Calculated properties

Q: What does rigid-ion Morse (force field) give for cubic perovskite SnSrO₃?
A: The bulk modulus is 155 GPa.

Task: estimate the MACE-MPA-0 (machine-learned potential) result for ordered Ga₀.₇₅Al₀.₂₅As₀.₅Sb₀.₅ (No. 160).
Answer: bulk modulus 52 GPa

Task: estimate the MACE-MPA-0 (machine-learned potential) result for Os₂HoGe₂ (No. 139).
Answer: bulk modulus 151 GPa

Q: What does GGA-PBE give for AlGa₂PAs₂ (No. 44)?
A: The bulk modulus is 68 GPa.

Task: estimate the PET-OMat-S (machine-learned potential) result for CoBe₃O₄ (No. 121).
Answer: bulk modulus 173 GPa

Task: estimate the MACE-MPA-0 (machine-learned potential) result for BaSrZrGeO6 (F-43m).
Answer: bulk modulus 153 GPa

Task: estimate the SevenNet-l3i5+D3(BJ) (machine-learned potential) result for AlSc₂N₃ (No. 71).
Answer: bulk modulus 206 GPa

Q: What does GGA-PBEsol give for ordered Ba₀.₅Sr₀.₅TiO₃ (No. 123) (lattice parameters set to BaCaTi₂O₆ values)?
A: The bulk modulus is 198 GPa.

Q: What does MACE-MPA-0 (machine-learned potential) give for ordered Hg₀.₂₅Cd₀.₇₅S₀.₅Se₀.₅ (No. 156)?
A: The bulk modulus is 43 GPa.

Q: What does MACE-MPA-0 (machine-learned potential) give for Nb2WCN2 (P3m1)?
A: The bulk modulus is 352 GPa.

Q: What does GGA-PBEsol give for w-BN (No. 186)?
A: The bulk modulus is 386 GPa.
When it is measured, the bulk modulus is 400 GPa (wurtzite, 300 K).

Q: What does SevenNet-l3i5 (machine-learned potential) give for Cd4Fe2Se3Te3 (Pm)?
A: The bulk modulus is 44 GPa.

Q: What does MACE-MPA-0 (machine-learned potential) give for antifluorite SnMg₂ (No. 225) (lattice parameters set to Mg₂Pb values)?
A: The bulk modulus is 31 GPa.
In experiments on unstrained SnMg2 (Fm-3m), the bulk modulus is 41.3 GPa (single crystal, from measured single-crystal elastic constants).

Task: estimate the PET-MAD-S 1.6 (machine-learned potential) result for SiGe₅ (No. 4).
Answer: bulk modulus 60 GPa

Task: estimate the GGA-PBEsol result for BAlAsBi (No. 160).
Answer: bulk modulus 73 GPa

Q: What does GGA-PBE give for LuGdO₃ (No. 156)?
A: The bulk modulus is 142 GPa.